compound	space group	case	theory	remark	result	experiment
CsCl-type PdAl	-	W incorporated on the Pd sublattice (WPd), 1 out of 16	SOGGA11	-	density of states within about 0.4 eV of the Fermi energy 0.363 states/eV per atom	-
NbNi₄(001) surface	No. 74	film 12.2 angstroms in thickness	BEEF-vdW	doubtful: it includes the strain energy of another functional's geometry	specific surface energy 2.14 J m⁻²	-
WMn2Ga	Fm-3m	(110) surface, 6.2 Å film	GGA-PBEsol	-	average nearest-neighbour interatomic distance 2.491 Å; separation of the film's two opposite outermost atomic planes 4.591 Å; minimum atomic pair distance r_min 2.465 Å	-
TaNb₂VN₄(112̄0) surface	No. 187	film 5.8 angstroms in thickness	GGA-PBEsol	doubtful	net spin moment 0.12 μ_B/atom	-
InAl₃P₂Sb₂	No. 156	-	r²SCAN+D3(BJ)+SOC	doubtful: it includes the strain energy of another functional's geometry	ΔEf -0.32 eV/atom	-
Y4PdCu2Zn	R-3m	-	GGA-PBEsol	-	elastic stiffness c33 134.2 GPa; elastic stiffness c44 35.86 GPa; ν (Hill average) 0.301; longitudinal wave speed cL in a polycrystal 4.445 km/s; shear sound speed (polycrystalline) 2.372 km/s; elastic Debye temperature θD 287.4 K	-
Nb2Pd9Bi	P4/mmm	W substituting for Nb, 1 in 4	WC	-	density of states within about 0.4 eV of the Fermi energy 0.809 states/eV per atom	-
cubic CsCdCl3	Pm-3m	neutral Cs interstitial, 40-atom cell	TASK	-	calculated max. energy gap near EF 3.535 eV; calculated E_LUMO − E_HOMO 0.000 eV	undoped CsCdCl3 (P63/mmc): optical gap 4.75 eV (optical absorption)